Simulation summary

formula & space group & case & functional & remark & result & experimental value \\
\hline
ZrZnP & P-62m & -1.2% uniaxial strain parallel to [0001] & GGA-PBEsol & - & DOS near EF (about ±0.2 eV) 0.584 states/eV per atom; E_strained − E_unstrained 1.064 meV per atom; axial stress under uniaxial loading (tensile positive) -1.989 GPa & - \\
CsCl-type LaAg & Pm-3m & - & GGA-PBEsol & - & single-crystal elastic constant C44 23.79 GPa; Poisson's ratio νH in the Hill approximation 0.383; longitudinal wave speed cL in a polycrystal 3.145 km s⁻¹; speed of sound (shear waves, polycrystal) 1.369 km s⁻¹; Debye temperature from elastic constants 154.6 K & C44 = 20.9 GPa (270 K, elastic constant measurement), Debye temperature = 125 K (cubic, calorimetric) \\
TiVCu2 & Pmm2 & - & GGA-PBE & - & atomic volume 13.6 A^3/atom & - \\
InAlBi2 & R-3m & - & r2SCAN+D4 & doubtful: it includes the strain energy of another functional's geometry & formation energy from the elements 0.13 eV per atom & - \\
CaYAl8 & Cmmm & - & GGA-PBE & - & longest Y bond length in the first coordination shell 3.557 angstrom & - \\
W6PtAl & P-4m2 & - & vdW-DF-C09 & - & DOS near EF (about ±0.4 eV) 0.647 states/eV per atom & - \\
MgCr4O8 & F-43m & no spin & AM05 & - & calculated bandgap 0.00 eV & - \\
Ga4Sb3P & P-43m & biaxially strained by +0.5% in the (001) plane & r²SCAN & - & calculated minimum direct energy gap 0.462 eV & - \\
CoAu2InSn & P3m1 & - & MS2 & - & DOS near EF (about ±0.2 eV) 0.531 states/eV per atom; spin polarization near the Fermi level -31.86 %; largest atomic spin magnetic moment 2.097 μ_B & - \\
Al2AsBi & R3m & - & PET-OMat-S (machine-learned potential) & - & atomic volume 28.3 A^3/atom & - \\
VGe2As & - & two-dimensional crystal, +1% in-plane biaxial strain & r2SCAN+rVV10 & doubtful & vacuum work function 4.59 eV & - \\
Ca6BiSbN2 & Fm-3m & - & GGA-PBEsol & - & atomic volume 22.4 A^3/atom & - \\
HgAlZr2O6 & Pmm2 & pressure: 5 GPa & GGA-PBEsol & - & atomic volume 13.2 A^3/atom & - \\
Hf2Zr3N5 & I4/mmm & - & GGA-PBEsol & - & formation energy from the elements -1.91 eV per atom & - \\
Hf2V2GeSi & P4mm & - & GGA-PBEsol & - & formation energy from the elements -0.73 eV per atom & - \\
PrAuSn & P63/mmc & - & PET-OMat-S (machine-learned potential) & - & atomic volume 26.0 A^3/atom & - \\